Simulation summary

HfO2 (Pca21), +0.8% uniaxial strain along [010] by HSE06@PBE → calculated minimum direct energy gap 6.613 eV; vs measured: unstrained HfO2 (monoclinic, P21/c): smallest direct gap 5.61 eV (powder, 300 K, diffuse reflectance)
SiO2 (silica) (I4_1/amd, no. 141), -2.4% uniaxial strain along [100] by BKS (force field) → lowest optical phonon frequency at Γ (imaginary shown as negative) 385.9 cm-1
IrPtCoAl3 (P4mm, no. 99) by GGA-PBE → volume per atom 13.4 Å³ per atom
CdZn2S3 (R3, no. 146) by PET-MAD-S 1.6 (machine-learned potential) → volume per atom 21.4 Å³ per atom